crystal  symmetry  case  measured  theory  result
α-CuN3  -  on the r2SCAN structure  band gap 4.17 eV  DD-r2SCANH with spin-orbit coupling  calculated least direct gap 2.68 eV
half-Heusler GdPdBi  -  -  Young's modulus 102 GPa (half-Heusler, polycrystal, spark plasma sintered, PEM)  HSE06  isotropic shear modulus 42.0 GPa; isotropic Young's modulus 108 GPa; isotropic Poisson's ratio 0.285; elastic constant C11 138 GPa; elastic constant C12 56.7 GPa; elastic constant C13 56.7 GPa
K2Te  Fm-3m, cubic  on the r2SCAN+rVV10 structure  -  G0W0@r2SCAN  calculated band gap 4.0 eV
γ-CuBr  -  -  volume 23.09 Å³/atom (diffraction)  optB86b-vdW  volume 23 Å³ per atom
orthorhombic CaBr2  -  -  volume 32.74 Å³/atom (diffraction)  PBE  volume 34 Å³ per atom
K3Ta2AsS11  Cc, monoclinic  -  optical gap 2.21 eV (powder, electronic absorption spectroscopy)  r2SCAN0  calculated least direct gap 3.78 eV
Er2CdS4  Fd-3m, cubic  -  -  OFR2  energy of formation -1.8 eV per atom
wurtzite MgTe  P63mc, hexagonal  -  formation enthalpy -208 kJ/mol (powder, tabulated experimental enthalpy)  PBE  energy of formation -0.9 eV per atom